compound	symmetry	case	experiment	functional	cell volume per atom [A^3/atom]
CdI2-type titanium ditelluride	-	-0.8% biaxial strain in the (0001) plane	unstrained TiTe2 (P-3m1): volume 26.76 Å³/atom (diffraction)	rev-vdW-DF2	26.2
Al3NAs2	I-4m2	-	-	r²SCAN	17.7
La2RuAlO6	P4/mmm	-	-	PBEsol	11.4
Ta3Ge4Si2	C222	-1% uniaxial strain along [001]	-	r²SCAN	15.4
NbAs	Fm-3m	-	NbAs (I41md): volume 17.39 Å³/atom (diffraction)	r²SCAN+rVV10	18.2
ScAlO₃ (scandium aluminate)	R3c	+1.6% biaxial strain in the (0001) plane	unstrained ScAlO3 (Pnma): volume 9.30 Å³/atom (293 K, diffraction)	rigid-ion Morse (force field)	10.2
Li4TiO4	Cmcm	-	-	MACE-MPA-0 (machine-learned potential)	10.4
MgCdZnO₃	Cm	+0.5% biaxial strain in the (001) plane	-	PBEsol	13.3
HfSi₃C₂Ge₂	P3m1	-	-	PBEsol	16.9
TaWRu2	Pmmm	at 5 GPa	-	LDA	14.6
ZrRuN₂	R3̄m	-3% uniaxial strain along [11-20]	-	PBEsol	10.2
LaPd₂	P6/mmm	+1% biaxial strain in the (0001) plane	-	PET-OMat-S (machine-learned potential)	23.0
zinc blende ZnS	F4̄3m	at 3 GPa	ZnS (F-43m) at ambient pressure: volume 20.51 Å³/atom (diffraction)	SevenNet-l3i5 (machine-learned potential)	19.5
PtVCSn	P3m1	at 12 GPa	-	PBE	15.7
GaAl2NP2	Imm2	-	-	PBE	17.2
Co₄NiSi₁₀	R3̄m	+1.6% biaxial strain in the (10-10) plane	-	LDA	12.5